DFT results

crystal; space group; theory; V/N [Å^3/atom]; experiment
BiTe; P6₃/mmc; PBE+D3(BJ); 40.4; BiTe (P-3m1): volume 33.89 Å³/atom (diffraction)
Li3Pb; Fm-3m; PBEsol; 18.0; volume 18.69 Å³/atom (diffraction)